Within PBE, GeSnBr2I2 (R3m) (+2.4% uniaxial strain along [1-100], other dimensions held) is found to have a directional harmonic mean hole mass ⟨1/m_h*⟩⁻¹ of 1.622 mₑ.
Within PBE, NiGa2Se4 (I-42m) (ε_biax = -0.5% in the (001) plane) is found to have a density of states within about 0.2 eV of the Fermi energy of 0.608 states/eV per atom, a spin polarisation near the Fermi level of -61.06 %, a maximum atom-resolved spin moment of 1.065 μ_B, a strain energy E_s of 0.247 meV/atom and an average in-plane stress (tensile positive) of -0.291 GPa.
Within HSE06, ordered Zr0.5Ti0.5O2 (Cmmm) (-2.4% biaxial strain in (100), no Poisson relaxation) is found to have a computed lowest direct band-gap energy E_dir of 3.941 eV. Experimentally, unstrained Zr0.5Ti0.5O2 (alloy, Pbcn) has a band gap of 3.65 eV (diffuse reflectance at room temperature).
Within PBEsol, ordered PbHf0.5Ti0.5O3 (I4/m) is found to have a lattice parameter along the a axis of 5.638 Å, a unit-cell edge length c of 8.076 Å, a ρ_calc of 9.533 g/cc, an avg. NN distance r_NN of 2.110 Å, a minimum distance from Hf to its nearest neighbors of 2.067 Å and a maximum distance from Hf to its first-shell neighbors of 2.069 Å.
Zr2SnGeO8 (Cmm2) was studied in MACE-MPA-0 (machine-learned potential), where its lowest optical phonon frequency at Γ (imaginary shown as negative) equals 90.29 1/cm.
kyanite (Al2SiO5) was studied in rigid-ion Morse (force field), where its average volume per atom equals 9.1 Å3/atom. When it is measured, the volume is 9.17 Å³/atom (298 K, diffraction).
FeCoNi (P2/m) (+1.6% uniaxial strain along [001]) was studied in WC, where its magnetic moment equals 1.64 μB per atom. In experiments on unstrained Fe0.333Co0.333Ni0.333 (alloy, Fm-3m), the saturation moment per atom is 1.702 μB (5 K, SQUID magnetometry).
Within r2SCAN, RuNi3Si4 (Pm) (remark: doubtful: it includes the strain energy of another functional's geometry) is found to have a ΔH_f of -0.53 eV per atom.
LiAg2Bi (Fm-3m) was studied in LDA (remark: doubtful: it includes the strain energy of another functional's geometry), where its ΔH_f equals -0.11 eV per atom.
ordered W0.5Mo0.5O3 (I4/mmm) was studied in LDA (remark: doubtful: the gap is so narrow that the bands may be crossed or inverted), where its computed bandgap energy equals 0.07 eV.
Within GFN1-xTB (tight binding), titanium disulphide (TiS2) (Pa-3) is found to have a density of states within about 0.4 eV of the Fermi energy of 1.153 states/eV per atom, a Voigt–Reuss–Hill shear modulus of 64.54 GPa, a VRH-averaged elastic modulus E of 158.1 GPa, a relative total energy (Fd-3m phase taken as zero) of -142.0 meV/atom, a Poisson's ratio from the Hill-averaged bulk and shear moduli of 0.225 and a longitudinal sound velocity v_l (polycrystalline) of 6.959 km s⁻¹.
Within PBEsol, TiTaW (Imma) is found to have a lowest optical phonon frequency at Γ (imaginary shown as negative) of 109.3 1/cm.
Within EAM (force field), Co2NiAg (F-43m) (at 10 gigapascals) is found to have an average volume per atom of 12.1 Å3/atom.
Within GFN1-xTB (tight binding), Si7C (P-43m) is found to have an average volume per atom of 18.9 Å3/atom.
Hf2Nb2CN3 (R-3m) was studied in optB88-vdW, where its density of states within about 0.2 eV of the Fermi energy equals 0.343 states/eV per atom.
Within PBEsol, distrontium nitride (Sr2N) (R-3m) (uniaxial strain ε = -0.5% along [0001]) is found to have a density of states within about 0.2 eV of the Fermi energy of 0.332 states/eV per atom, an average electron speed at the Fermi level of 4.541 10⁵ m/s, a strain energy E_s of 0.129 meV/atom and a uniaxial normal stress (compression negative) of -0.227 GPa.
PdInSn2 (P-3m1) (ε_biax = +1.2% in the (10-10) plane) was studied in PBEsol, where its average volume per atom equals 23.7 Å3/atom.
A free-standing 2D crystal of W2MoS5Se (uniaxial strain of +1% parallel to the shortest primitive vector, no Poisson relaxation) was studied in HSE06@PBE, where its computed bandgap energy equals 2.22 eV.
Within HSE06+D3(BJ), Y2Sc3AlN6 (C2/m) (at 10 GPa) is found to have a computed bandgap energy of 1.11 eV.
Within PBE+rVV10L, ZrSe2 (P-3m1) (-4.5% uniaxial strain along [11-20]) (remark: without LO-TO splitting) is found to have a highest phonon wavenumber at q = 0 (without LO–TO splitting) of 251 1/cm.
otavite (cadmium(II) carbonate) (R-3c) was studied in MACE-MPA-0 (machine-learned potential) (remark: without LO-TO splitting), where its highest phonon wavenumber at q = 0 (without LO–TO splitting) equals 1350 1/cm. When it is measured, the highest zone-centre phonon is 1393 cm⁻¹ (powder, Raman at ambient conditions).
Cu2V3S6Te (P-62m) was studied in vdW-DF-cx, where its average volume per atom equals 16.4 Å3/atom.
BiAlPAs (Pmm2) was studied in revPBE, where its average volume per atom equals 28.6 Å3/atom.
HfTaNb2N4 (P2/m) was studied in PBE, where its density of states within about 0.2 eV of the Fermi energy equals 0.381 states/eV per atom.